With HSE06+D3, we obtain for Hf₂SnSSe₅ [P3m1, No. 156] (-2% (0001) biaxial strain) an electron effective mass of 0.40 m₀.
Calculations on MoFeGaC [P-3m1] with r²SCAN yield an elastic modulus C13 of 169.5 GPa, an elastic modulus C33 of 298.1 GPa, an elastic modulus C44 of 108.8 GPa, a largest local magnetic moment (spin contribution) of 1.495 μ_B, a Poisson's ratio (Voigt–Reuss–Hill average) of 0.321 and an isotropic aggregate V_P of 6.035 km/s.
With MN12-SX, we obtain for K₃AsS₄ [I4̄3m, No. 217] a computed band gap of 3.3 eV.
With PBEsol+D3(BJ), we obtain for C₁₄H₈N₂ [P2₁, No. 4] (remark: doubtful: this method may have relaxed the cell to another structure than the given one) a hole conductivity effective mass (directional harmonic mean) of 3.055 m₀.
With M11-L, we obtain for Mg₃Hg₃S₄Se₂ [P3m1, No. 156] an electron effective mass of 0.19 m₀.
With SevenNet-l3i5 (machine-learned potential), we obtain for Zr₂TaMn₃ [P4/mmm, No. 123] (uniaxially strained by -0.8% along [001]) a volume of 16 Å^3/atom.
With PBEsol, we obtain for ordered FePt₂Se₀.₅S₁.₅ [Cm, No. 8] a volume of 14 Å^3/atom.
With SevenNet-0 (machine-learned potential), we obtain for Co2AgCu2 [R-3m] a softest optical mode frequency at q = 0 (negative if unstable) of 45.13 cm^-1.
With HSE06, we obtain for Hf₄Fe₃Rh [P4/mmm, No. 123] (remark: doubtful) a volume of 17 Å^3/atom.
With rVV10, we obtain for C₂HCl₅ [Pnma, No. 62] (uniaxially strained by +2.4% along [001]) a hole conductivity effective mass (directional harmonic mean) of 3.210 m₀, an E_strain of 0.224 meV/atom and a tension-positive uniaxial stress of 0.137 GPa.
Calculations on Fe₂Sn [P3̄m1, No. 164] with PBEsol yield a density of states N(E) averaged over approximately E_F ± 0.2 eV of 0.729 states/eV per atom, an average electron speed at the Fermi level of 4.157 10⁵ m/s, a spin polarisation of the electronic states near the Fermi level of -43.75 %, a G_VRH of 34.22 GPa, an isotropic Young's modulus in the Voigt–Reuss–Hill (VRH) scheme of 94.97 GPa and an elastic modulus C11 of 244.1 GPa.
Calculations on Al5NPAs3 [R3m] (at 1.5 GPa) with GFN1-xTB (tight binding) yield a volume of 19 Å^3/atom.
Calculations on ordered In₀.₄Ga₀.₆P [Cm, No. 8] (uniaxially strained by -2.4% along [010]) with PBEsol yield an electron effective mass of 0.09 m₀.
With TASK, we obtain for Fe3B2 [P4/mbm] (at 6 GPa) a computed band gap of 0.0 eV.
Calculations on Mg₃S₂Se [Imm2, No. 44] with r2SCANh yield a computed band gap of 4.1 eV.
Calculations on L12 PdCu3 [Pm-3m] (-1% uniaxial strain along [111]) with HSE06 yield a volume of 13 Å^3/atom. Experiment gives unstrained PdCu3 (Pm-3m) a volume of 12.56 Å³/atom (diffraction).